vdW-DF2 run on tetragonal Cu1 Rh5 (space group P4/mmm, no. 123), pressure: 16 GPa finished: average DOS within approximately ±0.2 eV of the Fermi level = 1.443 states/eV per atom
rVV10 run on rhombohedral Ba3 Lu4 O9 (space group R3, no. 146) (remark: doubtful: it includes the strain energy of another functional's geometry) finished: E_f = -3.42 eV atom⁻¹
PBEsol run on trigonal Cd1 Li1 O2 Rb1 (space group P3m1, no. 156) finished: elastic constant C13 = 46.11 GPa, elastic constant C33 = 120.5 GPa, elastic constant C44 = 32.69 GPa, Voigt-Reuss-Hill Poisson ratio ν_VRH = 0.290, speed of sound (longitudinal, polycrystalline) = 4.462 km s⁻¹, transverse elastic wave velocity in the polycrystal = 2.427 km s⁻¹
r2SCAN run on trigonal B1 Ga1 N1 Sb1 (space group P3m1, no. 156), biaxially strained by +1.2% in the (0001) plane finished: unit-cell parameter a = 3.497 Å, c-axis lattice parameter = 5.816 Å, ρ = 5.831 g/cm3, mean distance to the closest neighbouring atom = 1.870 Å, shortest B nearest-neighbour distance = 1.562 Å, maximum distance from B to its first-shell neighbors = 1.562 Å
PET-OMat-S (machine-learned potential) run on rhombohedral In3 N7 Sc4 (space group R3m, no. 160) finished: incompressibility = 179 GPa
r2SCAN run on tetragonal ordered Ru2NiAl0.5Ga2.5 (space group I4mm, no. 107) finished: incompressibility = 204 GPa
mBEEF run on CdZnSeTe (space group P3m1), -1.5% biaxial strain in the (0001) plane finished: direction-averaged in-plane stress σip (positive for tension) = -1.109 GPa
PBEsol run on orthorhombic Al2 Mo2 Rh1 Ru3 (space group Amm2, no. 38) finished: E_f = -0.23 eV atom⁻¹
optB86b-vdW run on KNbO3 (space group R-3) finished: average volume per atom = 15.1 Å^3/atom; vs experimental value: KNbO3 (P4mm): volume = 12.98 Å³/atom (diffraction)
rev-vdW-DF2 run on orthorhombic ordered MgMnSi0.5Ge0.5 (space group Imma, no. 74) (remark: not the ground state) finished: average volume per atom = 15.7 Å^3/atom
rVV10 run on In3Ga3S3TeSe2 (space group P31m) finished: E_f = -0.48 eV atom⁻¹
PET-OMAD-S (machine-learned potential) run on monoclinic ordered Al0.6Ga0.4Sb0.4As0.6 (space group Cm, no. 8) finished: average volume per atom = 25.0 Å^3/atom